Computed values

Compound, Space group, Case, Method, Remark, Result, observed
rhombohedral ordered AlIn0.5Ga0.5O3, "R3, rhombohedral", -, DFT (PBEsol), doubtful, direction-averaged hole mass m_h (harmonic mean) 1.852 m₀, -
trigonal Nb2C, "P-3m1, trigonal", "[11-20], [0001] shear strain component = +1.5%", DFT (PBE), -, nearest-neighbor distance averaged over all atoms 2.193 Å; d_min(Nb–first shell) 2.193 Å; maximum first-shell Nb–neighbour separation r_max 2.196 Å, -
YSc2InN4, I-4m2, -1% biaxial strain in the (001) plane, PET-OMAD-S+D3(BJ) (machine-learned potential), -, strain energy 3.006 meV per atom; average in-plane stress (σ_xx + σ_yy)/2 (tensile > 0) -4.101 GPa, -
wurtzite AlSb, "P6_3mc, hexagonal", "+1% biaxial strain parallel to (11-20), zero out-of-plane strain", DFT (PBE), doubtful, static dielectric constant 13, "unstrained AlSb (zincblende, F-43m): static permittivity 11"
cubic CuAlCr4S8, "F-43m, cubic", under 3 GPa, DFT (PBEsol), -, maximum spin magnetic moment on a single atom 3.258 μB, "CuAlCr4S8 (F-43m) at ambient pressure: ordered moment 2.2 μB (for Cr, 2 K, powder neutron diffraction)"
beta-Ga2O3, "C2/m, monoclinic", uniaxial strain ε = +1% along [010], PET-OMAD-S (machine-learned potential), -, "strain energy 0.840 meV per atom; σ (uniaxial, tension positive) 2.518 GPa", -
trigonal PbGe2SiO8, "P3m1, trigonal", -, DFT (PBEsol), doubtful, direction-averaged hole mass m_h (harmonic mean) 3.394 m₀, -
orthorhombic RuMnPtNi, "Pmmm, orthorhombic", -, revPBE, -, net spin moment 0.7 μB per atom, -
In4S5Se, C2, +1.6% biaxial strain in the (010) plane, DFT (PBE), -, volume 24 Å³ per atom, -
CsCl-type FeAl, -, "+2% biaxial strain parallel to (110), zero out-of-plane strain", DFT (PBEsol), -, nearest-neighbor distance averaged over all atoms 2.480 Å; d_min(Al–first shell) 2.480 Å; maximum first-shell Al–neighbour separation r_max 2.513 Å, -
trigonal HfZrWN3, "P3m1, trigonal", -, AM05, -, average DOS within approximately ±0.2 eV of the Fermi level 0.406 states/eV per atom, -
rhombohedral ordered Sn0.5Ge0.5Se, "R-3m, rhombohedral", (0001)-plane biaxial strain: +0.5%, HSEsol, "doubtful: the step to a band edge, which was taken from another method's bands, may not hold here", theoretical band gap 0.0 eV, -
trigonal GaBP2, "P3m1, trigonal", uniaxial strain ε = +2% along [0001], revPBE, -, "strain energy 5.318 meV per atom; σ (uniaxial, tension positive) 5.140 GPa", -
cubic Na2OsBr6, "Fm-3m, cubic", -, DFT (r2SCAN), -, volume 29 Å³ per atom, -
hexagonal HfMoN2, "P-6m2, hexagonal", (0001)-plane biaxial strain: -3%, DFT (PBE), -, strain component in the direction normal to (0001) 1.436 %, -
trigonal In2Ge2O5, "P-3m1, trigonal", -, DFT (PBE), -, m_e* 0.17 m₀, -